DFT results

MACE-MPA-0 (machine-learned potential) predicts that a v_Ta⁰ center (site 2 of 2) in orthorhombic MoWTa2S8 (Pmm2) (vs. pure elements, 24 atoms/cell) (remark: doubtful: it includes the strain energy of another functional's geometry) has an E_form of 5.84 eV.

PET-MAD-S 1.6+D3(BJ) (machine-learned potential) predicts that orthorhombic Ta2MgO6(110) surface (Pmn21) (thickness t = 8.9 Å) has a specific surface energy of 1.72 J/m^2.

PBE+D3(BJ) gives trigonal GaIn3Se2S2 (P3m1) an elastic constant C13 of 11.74 GPa, an elastic constant C33 of 36.23 GPa and an elastic constant C44 of 8.98 GPa.

PBE gives orthorhombic AgCoV (Imm2) (remark: doubtful) a mean atomic volume of 13.9 Å3/atom.

PBEsol predicts that B1 AlN(110) surface (thickness t = 11.5 Å) has a CBM depth below vacuum of 3.41 eV. Experiment gives AlN (phase not stated) an electron affinity of 1.9 eV (clean surface, approximate).

PBEsol predicts that monoclinic Al3PAs2(010) surface (Cc) (thickness t = 17.9 Å) has a ⟨dNN⟩ of 2.389 angstrom, a height difference between the highest and lowest nuclei in the film of 16.36 angstrom and a shortest nearest-neighbor distance of 2.327 angstrom.

PET-MAD-S 1.6 (machine-learned potential) gives As substituting for Te in WHfS2Te2 (P-6m2) (1 in 8) (remark: doubtful: it includes the strain energy of another functional's geometry) a substitution energy E_sub of 0.47 eV.

PW91 predicts that In substituting for Al in AlGaO3 (P-1) (1 in 6) has a computed widest DOS gap near the Fermi level EF of 2.874 eV and a computed electronic gap between occupied and empty levels of 2.874 eV. In experiments on AlGaO3 (alloy, R-3c), the band gap is 6.45 eV (film, XPS energy-loss onset).

optB86b-vdW predicts that monoclinic TaHfSe3Te (Pm) (remark: doubtful: it includes the strain energy of another functional's geometry) has a formation energy from the elements of -0.91 eV atom⁻¹.

LDA gives a Ni_Li center (site 3 of 3) in rhombohedral TaLi7O6 (R3) (x_Ni = 7.14%) an a-axis lattice constant of 5.457 angstrom, a unit-cell edge length c of 14.43 angstrom, a mean distance between the dopant and its 3 nearest neighbours of 2.090 angstrom and a change in average atomic volume of 1.113 %.

PBE gives monoclinic Hf2Al8ZnMgN12 (Cm) an electron band mass of 0.40 m_0.

PBEsol predicts that a neutral As interstitial in Ca2AsH (P4/mmm) (32-atom cell) (remark: doubtful: the moment doesn't fit the electron count, so bands are partly filled on this k-mesh) has a computed electronic gap between occupied and empty levels of 0.000 eV.

HSE06 gives a sheet of BN (P-6m2) (3 layers) an ionization energy of 6.54 eV.

HSE06 gives Hg3MgS3Se (Pm) a computed E_gap of 1.10 eV.

PBE predicts that Si3C2Sn (P1) has an average DOS within approximately ±0.4 eV of the Fermi level of 0.112 states/eV per atom.

PET-OMat-S (machine-learned potential) predicts that monoclinic Cs4Sb3As2P (Cm) has a highest zone-center phonon frequency of the computed cell of 384.5 cm⁻¹ and an enthalpy of mixing ΔH_mix from the Cm end members Cs4Sb3P3 and Cs4Sb3As3 of -2.203 meV per atom.

PBEsol predicts that NiSi (Pmmn) has an average DOS within approximately ±0.2 eV of the Fermi level of 0.276 states/eV per atom and an avg. Fermi velocity vF of 5.912 10⁵ m/s.

r²SCAN+D4 predicts that a sheet of gamma-GaSe (R3m) (1 layer) has a cleaving energy of 0.23 J/m^2.

LDA predicts that an As_Sn center (site 2 of 4) in monoclinic Sn4Ni4AuAg (Pm) (x_As = 12.5%) has an average DOS within approximately ±0.4 eV of the Fermi level of 0.381 states/eV per atom.

PBEsol gives Be3Mg (P-6m2) a bulk modulus B0 of 80 GPa.

LDA gives tetragonal Ru2NbTa(110) surface (P4/mmm) (thickness t = 8.7 Å) (remark: doubtful: it includes the strain energy of another functional's geometry) a specific surface energy of 2.79 J/m^2.

PET-OMat-S (machine-learned potential) gives a Zn_Ga center in trigonal Al3GaN4 (P3m1) (1 in every 4 substituted) a substitution energy E_sub of 2.07 eV.

PET-MAD-S 1.6 (machine-learned potential) gives a Ta_Nb center in monoclinic NbYSi4 (C2) (1 in every 5 substituted) a substitution energy E_sub of 0.33 eV.

PBE+D3(BJ) predicts that a sheet of WMoTe4 (Cm) (3 layers) (remark: doubtful) has a CBM depth below vacuum of 3.85 eV.

LAK predicts that a neutral C vacancy (site 1 of 5) in TaC (P3m1) (30-atom cell) has an average DOS within approximately ±0.4 eV of the Fermi level of 0.390 states/eV per atom.

PBEsol gives a v_O⁰ center in a sheet of SnO (36-atom supercell, O-rich conditions) an E_form of 4.09 eV.

MACE-MPA-0 (machine-learned potential) gives monoclinic Al2LiNi2Fe (Pm) a formation energy from the elements of -0.33 eV atom⁻¹.

r²SCAN+rVV10 gives a 2D slab of tetragonal LiSbO2 (P4mm) (4 ML) (remark: doubtful) an ionization energy of 4.89 eV.

optB88-vdW gives tetragonal IrCo (P4/mmm) a bulk modulus B0 of 277 GPa.

HSE06 gives an Al_Ge center in a sheet of SnGeSSe3 (x_Al = 25%) (remark: doubtful) a CBM depth below vacuum of 6.06 eV.

PET-OMAD-S+D3(BJ) (machine-learned potential) gives orthorhombic Al2Ga3As5 (Imm2) a mean atomic volume of 22.1 Å3/atom.

LDA gives monoclinic Al2BeO4 (P21/m) a hole effective mass mh* harmonically averaged over directions of 2.198 m_0.